Simulation summary

[HSE06@PBE] ordered MoSe1.5Te0.5 (#25), (010) in-plane biaxial strain of -1.5%: theoretical direct band gap = 1.212 eV [observed: MoSe1.5Te0.5 (alloy, P63/mmc): optical gap = 1.42 eV (1 layer, photoluminescence peak)]
[HSE06@PBE] Ga1 In2 P3 (#119), (001) in-plane biaxial strain of -1%: theoretical direct band gap = 1.614 eV
[DFT (PBE)] ordered ZnS0.8Se0.2 (#160), ε_[11-20] = -2.25%, uniaxial: theoretical direct band gap = 1.368 eV
[GW (G0W0 from PBE)] rock-salt NaF (#225), +1.5% equibiaxial strain in (111), other strain components zero: theoretical direct band gap = 10.41 eV [observed: unstrained NaF (Fm-3m): band gap = 11.5 eV (approximate)]